| crystal | space group | case | functional | remark | result | experiment |
|---|---|---|---|---|---|---|
| CdZnSnO4 | Pmma | -0.8% biaxial strain in the (001) plane | vdW-DF-cx | - | strain energy 0.929 meV/atom; average in-plane stress (tensile positive) -1.443 GPa | - |
| HfZrS4 | C2/m | - | rev-vdW-DF2 | - | ΔE_f -1.72 eV atom⁻¹ | - |
| Pd3Bi2Se2 | C2/m | -1% biaxial strain in the (100) plane | PET-OMat-S (machine-learned potential) | - | mean atomic volume 22.3 Å³/atom | - |
| MgScS2I | I-4m2 | on the lattice of MgScSe2I | LDA | - | wavenumber of the lowest-lying optical phonon at the Brillouin zone centre (negative if imaginary) 11.47 cm⁻¹ | - |
| fluorite TiO2 | Fm-3m, cubic | - | PBEsol | without LO-TO splitting | maximum zone-center phonon frequency (no LO-TO splitting) 579 cm⁻¹ | TiO2 (rutile, P42/mnm): highest zone-centre phonon = 826 cm⁻¹ (B2g, highest Raman-active mode) |
| zinc-blende CdS | F-43m | - | LDA | - | VRH Poisson's ratio 0.376; polycrystalline longitudinal elastic wave velocity v_l 4.361 km s⁻¹; isotropic aggregate V_S 1.946 km s⁻¹; elastic Debye temperature θ_D 226.6 K | CdS (P63mc): Poisson's ratio = 0.38, transverse speed of sound = 1.8 km/s (300 K), Debye temperature = 219 K; CdS (hexagonal, point group 6mm, P63mc): longitudinal speed of sound = 4500 m/s (single crystal, extensional mode) |
| Zr2Fe2AsI | R3m, rhombohedral | external pressure of 2.5 GPa | PBEsol | - | mean atomic volume 17.1 Å³/atom | - |
| HfWO5 | Pmn2_1, orthorhombic | - | r2SCAN | - | theoretical band gap E_g 1.25 eV | - |
| TaSbO5 | Cmcm | - | CHGNet 0.3.0 (machine-learned potential) | - | bulk modulus B_0 175 GPa | - |
| Cu3Au-type ZrIr3 | - | - | MACE-MPA-0 (machine-learned potential) | - | mean atomic volume 15.9 Å³/atom | volume = 15.29 Å³/atom (diffraction) |
| LaErPAs | R3m, rhombohedral | +1.5% strain applied along the [0001] axis | PBE | - | average lateral strain -0.449 % | - |
| TiSi3O8 | Cmmm, orthorhombic | -0.8% (100) biaxial strain | PBEsol | - | mean atomic volume 8.4 Å³/atom | - |
| AlInN2 | P3m1, trigonal | lattice fixed to that of AlGaN2 | MACE-MPA-0+D3(BJ) (machine-learned potential) | - | bulk modulus B_0 293 GPa | - |
| TiV2NbO8 | C2/m | +1% biaxial strain in the (010) plane | PBEsol | - | DOS within ~0.4 eV of E_F 0.481 states/eV per atom; spin polarization near E_F 90.26 %; highest spin magnetic moment among all atomic sites 1.327 μB | - |
| GeSi11 | Pmm2, orthorhombic | - | GFN1-xTB (tight binding) | without LO-TO splitting | maximum zone-center phonon frequency (no LO-TO splitting) 441 cm⁻¹ | - |
| BaNbMnBi2 | I-4m2, tetragonal | - | SevenNet-0 (machine-learned potential) | without LO-TO splitting | maximum zone-center phonon frequency (no LO-TO splitting) 150 cm⁻¹ | - |
| MgZn4CdTe6 | C2, monoclinic | - | MACE-MPA-0 (machine-learned potential) | - | ΔE_f -0.55 eV atom⁻¹ | - |
| GeSi3 | P3m1, trigonal | +2.4% (0001) biaxial strain | RPBE | doubtful: the gap is so narrow that the bands may be crossed or inverted | theoretical minimum direct energy gap 0.134 eV | - |
| VNbO4 | P-4m2 | - | PBEsol | without LO-TO splitting | maximum zone-center phonon frequency (no LO-TO splitting) 681 cm⁻¹ | - |
| HfNb2N3 | P-3m1, trigonal | - | LDA | doubtful: it includes the strain energy of another functional's geometry | ΔE_f -1.69 eV atom⁻¹ | - |
| GaP | - | +4.5% [110]/[001] shear strain | r2SCAN | - | wavenumber of the lowest-lying optical phonon at the Brillouin zone centre (negative if imaginary) 358.7 cm⁻¹ | - |
| Sn2Ge5Si5 | P1, triclinic | - | mBJ | - | theoretical minimum direct energy gap 0.590 eV | - |
| TaWMo2Se8 | Cm, monoclinic | +0.75% strain applied along the [001] axis | GFN1-xTB (tight binding) | - | mean atomic volume 19.2 Å³/atom | - |
| Mn3Co3GaGe | P4mm | - | optB86b-vdW | - | ΔE_f -0.07 eV atom⁻¹ | - |
| Al2In2BiAs2Sb | Pmm2 | -3% uniaxial strain along [010] | PBE | - | strain energy 5.279 meV/atom; uniaxial stress σ (positive in tension) -1.980 GPa | - |
| Fe5Co3 | Im-3m, cubic | -1.5% (111) biaxial strain | PBEsol | - | mean atomic volume 10.8 Å³/atom | - |
| HfTiMo2C4 | C2/m | -1% uniaxial strain along [010] | r2SCAN+SOC | - | DOS within ~0.2 eV of E_F 0.293 states/eV per atom | - |
| CoNiSi2 | Pmn2_1, orthorhombic | -1.5% (100) biaxial strain | r2SCAN | - | DOS within ~0.2 eV of E_F 0.273 states/eV per atom | - |
| PdCd3 | Pm-3m, cubic | -3% strain applied along the [001] axis | PBEsol | - | DOS within ~0.2 eV of E_F 0.302 states/eV per atom; average Fermi velocity 11.73 10⁵ m/s; strain energy 1.731 meV/atom; uniaxial stress σ (positive in tension) -1.198 GPa | - |
| corderoite (Hg3S2Cl2) | - | external pressure of 2 GPa | PET-OMAD-S (machine-learned potential) | without LO-TO splitting | maximum zone-center phonon frequency (no LO-TO splitting) 320 cm⁻¹ | - |
| SnSi4Ge5 | Cm, monoclinic | - | PBE | - | smallest first-neighbour distance of silicon 2.408 angstrom; longest Si–neighbour distance in the first coordination sphere 2.449 angstrom | - |
| V2O5 | I4/mmm, tetragonal | external pressure of 7.5 GPa | PBEsol | - | DOS within ~0.2 eV of E_F 0.283 states/eV per atom | - |